Computed values

Formula  Symmetry  Case  experimental value  Functional  Calculated direct gap Eg,dir [eV]
α-V2O5  Pmmn  +0.5% biaxial strain in the (001) plane  unstrained V2O5 (Pmmn): smallest direct gap 2.3 eV (powder, diffuse reflectance)  PBE0  4.465
Mg1 O1  P3m1  -  Mg1 O1 (Fm-3m): band gap 7.8 eV  revPBE0  6.035